Computed values

With DFT (PBEsol), we obtain for titanium monosilicide [Cmmm, No. 65] a lattice constant a of 3.635 Å, a lattice constant b of 4.110 Å, a lattice constant c of 3.789 Å, a density of 4.457 g/cm³, a mean distance to the nearest neighbour of 2.625 Å and a shortest distance from Ti to its first shell of neighbours of 2.625 Å. Experiment gives TiSi (orthorhombic, Pnma) a density of 4.34 g/cm³ (printed as specific gravity).
Calculations on potassium cadmium antimonide (KCdSb) [P4/nmm, No. 129] (-1.5% uniaxial strain along [110]) with DFT (r2SCAN) yield a lattice constant a of 4.799 Å, a lattice constant c of 8.328 Å, a density of 4.732 g/cm³, a mean distance to the nearest neighbour of 3.160 Å, a shortest distance from Sb to its first shell of neighbours of 2.972 Å and a longest distance from Sb to its first shell of neighbours of 2.972 Å. Experiment gives unstrained KCdSb (tetragonal, P4/nmm) a = 4.778, c = 8.277 Å (powder XRD).
With DFT (PBEsol), we obtain for BaSi [Cmcm] a lattice constant a of 4.980 Å, a lattice constant b of 11.96 Å, a lattice constant c of 4.089 Å, a density of 4.509 g/cm³, a mean distance to the nearest neighbour of 2.921 Å and a shortest distance from Ba to its first shell of neighbours of 3.372 Å. In the lab, it shows a = 5.028, b = 11.929, c = 4.131 Å (diffraction, on the paper's own axes) and a density of 4.433 g/cm³ (X-ray).
With DFT (PBE), we obtain for niobium manganese nickel carbide (Nb₆Mn₃Ni₃C₂) [Imm2, No. 44] a lattice constant a of 8.051 Å, a lattice constant b of 8.076 Å and a lattice constant c of 11.42 Å.
With DFT (PBEsol), we obtain for lanthanum yttrium aluminum oxide (LaYAl₂O₆) [I-42m, No. 121] (+1.6% biaxial strain in the (001) plane) a lattice constant a of 5.341 Å, a lattice constant c of 7.455 Å, a density of 5.898 g/cm³, a mean distance to the nearest neighbour of 1.996 Å, a shortest distance from O to its first shell of neighbours of 1.864 Å and a longest distance from O to its first shell of neighbours of 1.928 Å.
With DFT (LDA), we obtain for wurtzite AlN [P63mc] a lattice constant a of 3.095 Å, a lattice constant c of 4.953 Å, a density of 3.313 g/cm³ and a mean distance to the nearest neighbour of 1.880 Å. Measurements on it find a = 3.111, c = 4.978 Å and a density of 3.26 g/cm³ (wurtzite, 300 K).
With DFT (PBEsol), we obtain for Ga₃Al₂P₃As₂ [R3m, No. 160] a lattice constant a of 3.916 Å, a lattice constant c of 47.94 Å, a density of 3.958 g/cm³, a mean distance to the nearest neighbour of 2.383 Å, a shortest distance from Al to its first shell of neighbours of 2.367 Å and a longest distance from Al to its first shell of neighbours of 2.422 Å.
With PBE+D3(BJ), we obtain for tantalum molybdenum selenide (TaMoSe₄) [P-6m2, No. 187] a lattice constant a of 3.354 Å, a lattice constant c of 12.65 Å, a density of 7.986 g/cm³ and a mean distance to the nearest neighbour of 2.562 Å.
Calculations on Fe₄CoPtNi₂ intermetallic [P4/mmm, No. 123] with DFT (PBEsol) yield a lattice constant a of 3.597 Å, a lattice constant c of 7.083 Å, a density of 10.78 g/cm³ and a mean distance to the nearest neighbour of 2.482 Å.
Calculations on cadmium mercury telluride (Cd₃HgTe₄) [Cm, No. 8] with DFT (PBEsol) yield a lattice constant a of 15.23 Å, a lattice constant b of 4.600 Å, a lattice constant c of 7.957 Å, a density of 6.342 g/cm³, a mean distance to the nearest neighbour of 2.812 Å and a β of the conventional cell of 100.1 °.
With DFT (PBE), we obtain for TiNb₃Co₈ intermetallic [P-4m2, No. 115] a lattice constant a of 4.737 Å, a lattice constant c of 6.699 Å, a density of 8.815 g/cm³ and a mean distance to the nearest neighbour of 2.493 Å.
Calculations on SnGe₂C₃ [Imm2, No. 44] with DFT (PBEsol) yield a lattice constant a of 3.329 Å, a lattice constant b of 10.01 Å, a lattice constant c of 4.731 Å, a density of 6.321 g/cm³ and a mean distance to the nearest neighbour of 2.003 Å.
With DFT (PBEsol), we obtain for hafnium nitride [F-43m, No. 216] a lattice constant a of 4.867 Å, a density of 11.09 g/cm³, a mean distance to the nearest neighbour of 2.107 Å, a shortest distance from Hf to its first shell of neighbours of 2.107 Å and a longest distance from Hf to its first shell of neighbours of 2.107 Å. When HfN (cubic, Fm-3m) is measured, the density is 13.94 g/cm³ (theoretical (X-ray) density).
With PBE+U, we obtain for beryllium cobalt oxide (BeCo₂O₄) [Fd-3m, No. 227] a lattice constant a of 7.730 Å.
Calculations on hexagonal magnesium diboride with DFT (PBE) yield a lattice constant a of 3.076 Å, a lattice constant c of 3.514 Å, a density of 2.648 g/cm³, a mean distance to the nearest neighbour of 2.017 Å, a shortest distance from Mg to its first shell of neighbours of 2.498 Å and a longest distance from Mg to its first shell of neighbours of 2.498 Å. In experiments on it, a = 3.086, c = 3.522 Å (hexagonal) and the density is 2.62 g/cm³ (AlB2 type, powder, directly measured).
Calculations on lanthanum titanium ruthenium oxide (La₂TiRuO₆) [P4/mmm, No. 123] with DFT (PBEsol) yield a lattice constant a of 3.946 Å, a lattice constant c of 7.720 Å, a density of 7.222 g/cm³ and a mean distance to the nearest neighbour of 2.091 Å.
Calculations on tantalum niobium phosphide (TaNbP₂) [Imm2, No. 44] with DFT (PBEsol) yield a lattice constant a of 3.307 Å, a lattice constant b of 3.321 Å, a lattice constant c of 11.30 Å, a density of 8.990 g/cm³ and a mean distance to the nearest neighbour of 2.514 Å.
Calculations on Ca2Ag3VO6 [Fddd] with PBE+U yield a lattice constant a of 6.871 Å, a lattice constant b of 9.527 Å and a lattice constant c of 19.35 Å.
With DFT (PBE), we obtain for Nb4Fe2C [Fd-3m] a lattice constant a of 11.76 Å.
With DFT (PBEsol), we obtain for indium aluminum antimonide (In₂Al₃Sb₅) [R3m, No. 160] a lattice constant a of 4.459 Å, a lattice constant c of 54.63 Å, a density of 4.869 g/cm³ and a mean distance to the nearest neighbour of 2.696 Å.
With PBE+U, we obtain for KMnP3O9 [P-6c2] a lattice constant a of 6.805 Å and a lattice constant c of 10.14 Å. In the lab, it shows a = 6.686, c = 9.958 Å (benitoite type).
Calculations on wurtzite cadmium selenide [P6₃mc, No. 186] with PBE+D3(BJ) yield a lattice constant a of 4.327 Å, a lattice constant c of 7.071 Å, a density of 5.544 g/cm³, a mean distance to the nearest neighbour of 2.649 Å and a shortest distance from Cd to another atom of 2.649 Å. Measurements on it find a = 6.05 Å and a density of 5.66 g/cm³.
Calculations on lead zirconate [Amm2, No. 38] (-0.8% biaxial strain in the (010) plane) with DFT (r2SCAN) yield a lattice constant a of 4.104 Å, a lattice constant b of 5.932 Å, a lattice constant c of 5.974 Å, a density of 7.910 g/cm³, a mean distance to the nearest neighbour of 2.098 Å and a shortest distance from Zr to its first shell of neighbours of 2.020 Å. In experiments on PbZrO3 (Amm2), a = 4.134, b = 5.89, c = 5.897 Å (diffraction, on the paper's own axes). In experiments on unstrained PbZrO3 (Pbam), the density is 8.3 g/cm³.
Calculations on lanthanum silicide (La₃Si₂) [P4/mbm, No. 127] (at 3 GPa) with DFT (LDA) yield a lattice constant a of 7.671 Å, a lattice constant c of 4.261 Å, a density of 6.264 g/cm³, a mean distance to the nearest neighbour of 2.816 Å, a shortest distance from La to its first shell of neighbours of 3.108 Å and a longest distance from La to its first shell of neighbours of 3.142 Å. Experiment gives La3Si2 (P4/mbm) at ambient pressure a = 7.87, c = 4.5 Å and a density of 5.633 g/cm³ (X-ray).